Calculated properties

rhombohedral HgGa4Sb4Te (R3m, No. 160) by HSE => computed energy band gap 0.56 eV
wurtsalt ZnZrN2 by DD-r2SCANH with spin-orbit coupling => computed energy band gap 3.32 eV
monoclinic NdNbO4 (C2/c, No. 15) by HSE (remark: 4f levels left out) => computed energy band gap 5.29 eV
tetragonal NaAlTe2 (I4/mcm, No. 140) by r²SCAN => computed energy band gap 1.78 eV
Hg2Cd2ZnSe5 (C2) by HSEsol => computed energy band gap 0.84 eV
Ag2HgSiTe3S (Cm) by r2SCAN+rVV10 => computed energy band gap 0.67 eV
hexagonal LaMg2ZnP3 (P63/mmc, No. 194) by HSE => computed energy band gap 1.09 eV
orthorhombic Li4SnSe4 (Pnma, No. 62) by TASK => computed energy band gap 2.64 eV
tetragonal Ni5GaS (P4/mmm, No. 123) by r²SCAN => computed energy band gap 0.00 eV
tetragonal LiBeP (P4/nmm, No. 129) by HSE => computed energy band gap 1.76 eV
monoclinic Na2(C3H6O4SCl)2·H2O (C2/c, No. 15) by r2SCAN+rVV10 => computed energy band gap 5.42 eV
cubic SrTiO3 (Pm-3m) by DD-RSH-CAM with spin-orbit coupling => computed energy band gap 4.25 eV [experimental value: band gap 3.3 eV (perovskite)]